First-principles data

## WMnPb₂O₆ (space group R3, rhombohedral)
r2SCAN+U results
magnetic moment per atom: 0.0 μ_B/atom

## Ta7Ir6B7 (space group P-6)
DFT-PBE results
E_f: -0.7 eV per atom

## Al₇Gd₂ (space group Imma, orthorhombic)
DFT-r2SCAN results
magnetic moment per atom: 0.0 μ_B/atom

## RhMg₂H₆ (space group Fm3̄m, cubic)
DFT-r2SCAN results
mass per unit volume: 3.67 g/cm³
E_hull (compound itself excluded from the hull): 72 meV per atom
atomisation energy per atom: 2.81 eV per atom
DOS(EF): 0.22 per eV per atom

## Tl2MnPdF6 (space group I4/mmm)
r2SCAN+U results
max. atomic moment: 4.03 μB
spontaneous magnetization: 0.00 T
energetic preference for ferromagnetism over the lowest-lying alternative ordering: -14 meV per magnetic atom

## La₃Sb₂Te (space group Immm, orthorhombic)
DFT-r2SCAN results
mean atomic volume: 35 Å^3/atom

## NbO₂ (space group Pbca, orthorhombic)
DFT-r2SCAN results
mean atomic volume: 12 Å^3/atom
measured: NbO2 (I41/a): volume = 11.59 Å³/atom (diffraction)

## FeSbOF₆ (space group Cc, monoclinic), transition: Néel
r2SCAN+U fit to orders, mean field results
T_N^MF (total-energy mapping): 24 K

## Lu₃H₂O₃F (space group Imm2, orthorhombic)
r2SCAN+rVV10 results
mass per unit volume: 9.47 g/cm³
E_hull (compound itself excluded from the hull): 22 meV per atom
atomisation energy per atom: 6.15 eV per atom

## Ag2PdO2 (space group Immm)
DFT-r2SCAN results
computed energy gap: 0.3 eV

## LiLuF4 (space group I41/a)
DFT-HSE06 results
computed smallest direct band-gap energy Eg,dir: 10.21 eV
measured: band gap = 11.0 eV (scheelite)

## Cs₃Fe₄P₄O₁₆ (space group Pm, monoclinic)
DFT-r2SCAN results
remark: the magnetic order is undecided
max. atomic moment: 3.45 μB
spontaneous magnetization: 0.20 T
abs(P(EF)): 30 %
energetic preference for ferromagnetism over the lowest-lying alternative ordering: -2 meV per magnetic atom

## Nb₅Gd₂Ca₃N₁₀ (space group R3̄m, rhombohedral)
DFT-r2SCAN results
E_f: -1.4 eV per atom

## Cr₃NaO₈ (space group C2/m, monoclinic)
r2SCAN+U results
magnetic moment per atom: 0.0 μ_B/atom

## Fe₄Cu₂S₇ (space group C2, monoclinic)
DFT-r2SCAN results
max. atomic moment: 3.33 μB
spontaneous magnetization: 0.00 T
energetic preference for ferromagnetism over the lowest-lying alternative ordering: -471 meV per magnetic atom

## Tb3ScS6 (space group R3), compare: structure
RPBE results
remark: 4f levels left out
bandgap computed using the RPBE functional: 2.28 eV

## TiAg₃NaS₄ (space group P4̄3m, cubic)
r2SCANh results
computed energy gap: 2.4 eV

## MoCa₂O₄ (space group C2/m, monoclinic)
r2SCAN+U results
E_f: -2.8 eV per atom

## BaB₂O₃F₂ (space group P31m, trigonal)
DFT-r2SCAN results
magnetic moment per atom: 0.0 μ_B/atom

## ScBiO₂Cl₂ (space group P4mm, tetragonal)
r2SCAN+rVV10 results
mass per unit volume: 5.75 g/cm³
E_hull (compound itself excluded from the hull): 92 meV per atom
atomisation energy per atom: 4.82 eV per atom

## Na4SnO3 (space group P-1)
DFT-r2SCAN results
computed smallest direct band-gap energy Eg,dir: 1.20 eV

## rhombohedral AlLiK₂F₆
diffusion Monte Carlo on cohesion (with LDA's fixed nodes) results
DMC cohesive energy: 4.72 eV per atom

## Ta₂MnO₆ (space group P3̄1m, trigonal)
DFT-PBE results
magnetic moment per atom: 0.0 μ_B/atom

## alpha-Fe₂O₃
DFT-r2SCAN results
magnetic moment per atom: 0.0 μ_B/atom
measured: saturation moment per atom = 0.002 μB (α (hematite), in a saturating field, along perpendicular to [111], weak ferromagnetic moment of canted antiferromagnet)